Calculated properties

PBE+D3(BJ) run on AlB7P8 (Imm2) finished: formation enthalpy = 0.18 eV per atom
DFT (PBE) run on TiZrN2 (R-3m), +1.6% equibiaxial strain in (0001), other strain components zero finished: D(E) averaged from about 0.2 eV below to about 0.2 eV above E_F = 0.399 states/eV per atom, E_strain = 9.521 meV atom⁻¹, mean in-plane stress (negative in compression) = 8.765 GPa
DFT (PBEsol) run on ZrO2 (Pca21), -2% biaxial strain in the (001) plane finished: a-axis length = 5.153 Å, b = 4.953 Å, unit-cell parameter c = 5.145 Å, D_calc = 6.232 g/cm³, mean nearest-neighbour (NN) spacing = 2.052 Å, shortest Zr–neighbor distance in the first coordination shell = 2.019 Å; vs measured: ZrO2 (Pca21): a = 5.26, b = 5.068, c = 5.077 Å (diffraction, on the paper's own axes); unstrained ZrO2 (α, P21/c): density = 5.68 g/cm³
revPBE run on tetrataenite (FeNi), [001] axis strained by +3%, remaining dimensions unchanged finished: computed band gap = 0.00 eV
PBE0@PBE run on MoWO6 (P4cc), biaxially strained by -1.5% in the (100) plane finished: computed band gap = 3.08 eV
DFT (PBEsol) run on GeSiO4 (P21), biaxially strained by +1.5% in the (001) plane finished: m_e* = 0.58 m₀
SCAN run on Cu3Pd3CoMn (P-4m2) finished: D(E) averaged from about 0.2 eV below to about 0.2 eV above E_F = 1.064 states/eV per atom, near-E_F spin polarization = -73.50 %, largest local spin magnetic moment μ_spin = 4.184 Bohr magnetons
DFT (PBEsol) run on Pd4Cu3Ag2Ni3 (P3m1) finished: largest local spin magnetic moment μ_spin = 0.738 Bohr magnetons
DFT (PBEsol) run on cubic perovskite PbMoO3 (Pm-3m) finished: D_calc = 9.284 g/cm³, mean nearest-neighbour (NN) spacing = 2.152 Å, a-axis length = 3.975 Å, mean distance between the molybdenum site and the 6 closest atoms = 1.988 Å; vs measured: a = 3.999 Å (neutron powder diffraction at room temperature)
PBE+D3(BJ) run on GaTaF5 (Immm) (remark: doubtful) finished: b = 7.967 Å, unit-cell parameter c = 9.507 Å
PET-OMAD-S (machine-learned potential) run on PbWSi2O8 (Pmmm), at p = 7.5 GPa finished: mean atomic volume = 10.1 A^3/atom
DFT (PBE) run on ZnSn2CuO4 (P4mm) finished: mean atomic volume = 16.4 A^3/atom
DFT (PBEsol) run on MnP-type NiSi (Pnma), -2% biaxial strain in the (010) plane finished: mean atomic volume = 11.6 A^3/atom; vs measured: unstrained NiSi (Pnma): volume = 12.09 Å³/atom (diffraction)
DFT (LDA) run on NbTaK2O6 (P4/mmm) (remark: doubtful: it includes the strain energy of another functional's geometry) finished: total energy with respect to the Amm2 structure = -1.77 meV atom⁻¹
DFT (r2SCAN) run on Hf2S3Se, 2D sheet, in-plane uniaxial ε = +3%, ⊥ shortest lattice translation finished: E_strain = 8.490 meV atom⁻¹, uniaxial stress (tension positive) = 2.362 N/m
PBE+rVV10L run on Ni3Al4 (C2/m), +2% uniaxial strain along [010], other dimensions held finished: D(E) averaged from about 0.2 eV below to about 0.2 eV above E_F = 0.503 states/eV per atom